Computed values

rhombohedral CsY(CO3)2 in No. 166 / DD-r2SCANH with spin-orbit coupling / computed E_gap: 8.38 eV
YAl2C2 in P-3m1 / r²SCAN / ω_max(Γ) without LO-TO splitting: 598 cm⁻¹ / minimum optical vibrational frequency: 225 cm⁻¹ / root-mean-square vibrational frequency: 412 cm⁻¹
tetragonal Sc2ON in No. 141 / r²SCAN / net magnetization: 0.00 μ_B/atom
rhombohedral Na2LuO2 in No. 166 / r2SCAN+rVV10 / net magnetization: 0.00 μ_B/atom
TlAu(CN)4 in I41/a / r²SCAN / density: 4.36 g/cm3 / cohesive energy per atom: 5.03 eV atom⁻¹
rhombohedral RbBe2(BO3)F2 in No. 155 / r²SCAN / static εr: 4.8
orthorhombic KVO2(OH)2 in No. 43 / GW (G0W0 from r2SCAN) / computed E_gap: 6.99 eV
monoclinic Mg2Te3O8 in No. 15 / HSE / average volume per atom: 14.8 Å3/atom
hexagonal Fe2B3 in No. 194, compare: mixture / LDA against the same mixture / E(compound) − E(competing-phase mixture) in DFT-LDA: 24 meV per atom
tetragonal Cu2O2S in No. 82 / r²SCAN / density: 4.40 g/cm3 / energy relative to competing phases: 83 meV per atom / cohesive energy per atom: 4.00 eV atom⁻¹
tetragonal Li4WO5 in No. 87 / HSE / computed E_gap: 4.16 eV [measured: Li4WO5 (P-1): band gap 4.12 eV (powder, UV-Vis diffuse reflectance)]
orthorhombic Cs2LiAlP2 in No. 72 / a fit to the RPA's screening (on r2SCAN's bands) / inverse screening length μ: 1.17 Å⁻¹
beta-ZrSi in Cmcm / PBEsol, fully quasi-harmonic / full-QHA αV/3 at room temperature (PBEsol): 7.5 ppm/°C [measured: ZrSi (phase not stated): linear thermal expansion coefficient 8.3 10⁻⁶/K]
rhombohedral SnPO3F in No. 146 / r2SCAN, static, by perturbation theory / static powder SHG coefficient: 1.79 pm/V / static SHG coefficient d for parallel polarizations in the optimal direction: 2.45 pm/V
hexagonal YCo3Ge2 in No. 191 / r²SCAN / ΔEf: -0.35 eV atom⁻¹
trigonal Eu2SnBr6 in No. 164 / r2SCAN+rVV10 / ΔEf: -1.78 eV atom⁻¹
CsV3O6(TeO3)2 in P63 / r²SCAN / density: 4.68 g/cm3 / energy relative to competing phases: 4 meV per atom / cohesive energy per atom: 5.00 eV atom⁻¹
ZnSc2O4 spinel / HSE / computed minimum direct band gap: 4.88 eV
orthorhombic CuSi2P3 in No. 44 / HSE / computed minimum direct band gap: 0.26 eV
rhombohedral Ta2CSe2 in No. 166 / optB86b-vdW / net magnetization: 0.00 μ_B/atom
PbSbTe2 in R-3m / r²SCAN / integrated solar absorptance A_sol of an optically flat surface: 26 % / localised surface plasmon Q factor (−ε1/ε2) for 250 nm light: 1.29 / reflectance R at λ = 250 nm: 53 % / visible light transmission (VLT) at 10 nm film thickness: 14 % / absolute reflectance anisotropy between polarizations at 250 nm: 39 points
BaSnP2S6 in P21 / r2SCAN+rVV10 / density: 3.46 g/cm3 / energy relative to competing phases: 8 meV per atom / cohesive energy per atom: 4.03 eV atom⁻¹
tetragonal K2Cd2SnP in No. 99 / r²SCAN / r2SCAN square-wire resistivity ρ (w = 8 nm, T = 300 K): 27.5 μΩ cm
β-B2O3 in Cmc21 / r²SCAN / maximum eigenvalue of the hole effective-mass tensor: 5.10 m₀ / energy separation between the highest and second-highest valence bands at the VBM k-point: 0.26 eV / smallest splitting between the lowest and next conduction bands near the conduction band minimum: 0.65 eV / closest approach in energy of the top valence band to the next lower band around the VBM: 0.00 eV / absolute CBM offset between spin channels: 0.00 eV / energy separation between the VBM and the opposite-spin valence band edge: 0.00 eV